First-principles data

According to HSE, AlSc5N6 (space group P31m) has a calculated band gap of 1.8 eV. At the LAK level, the (11-20) surface of PbSnSeTe (space group R3m) (4.5 Å film) shows a calculated band gap of 1.3 eV. According to HSE06@PBE, SnGeO4 (space group I4_1md) has a calculated band gap of 2.5 eV. At the GGA-PBEsol level, TeSe (space group C2) (remark: doubtful: the gap is so narrow that the bands may be crossed or inverted) shows a calculated band gap of 0.1 eV. As measured, Se0.5Te0.5 (alloy, P3121) has an optical gap of 0.75 eV (approximate, nominal composition, optical absorption). At the PBE0@PBE level, the (10-11) surface of Li2HfN2 (space group P-3m1) (10.0 Å film) shows a calculated band gap of 3.0 eV. At the r²SCAN level, the (1 0 0) surface of ThCr2Si2-type Ir2YSi2 (12.0 Å film) shows a calculated band gap of 0.0 eV. In the lab, bulk Ir2YSi2 (P4/nmm) shows a band gap of 0 eV (a metal, no gap). At the PBE0@PBE level, rhombohedral BiI3 (space group R-3) shows a calculated band gap of 3.7 eV. Measurements on it find a band gap of 1.7 eV (direct). At the HSE level, wurtzite CdO shows a calculated band gap of 1.1 eV. Measurements on CdO (phase not stated) find a band gap of 0.84 eV (low-temperature data where available). At the GGA-PBEsol level, the (1 0 0) surface of AlZnPd4 (space group Pmn2_1) (8.1 Å film) shows a calculated band gap of 0.0 eV. At the HSE level, the (11-20) surface of hexagonal WSi2 (10.0 Å film) shows a calculated band gap of 0.0 eV. Measurements on WSi2 (hexagonal, P6222) find a band gap of 0.4 eV (film, thermal gap from intrinsic region above 800 K, metastable phase, sheet resistivity vs temperature). According to r2SCAN+SOC, a (100) thin film of Pt2GeSi (about 7 Å thick (on the ordered crystal's own axes), with Sn for the outermost Ge) has a calculated band gap of 0.0 eV. At the HSE level, CsCl-type RbBr (space group Pm-3m) shows a calculated band gap of 5.4 eV. In the lab, RbBr (rocksalt, Fm-3m) shows a band gap of 7.4 eV.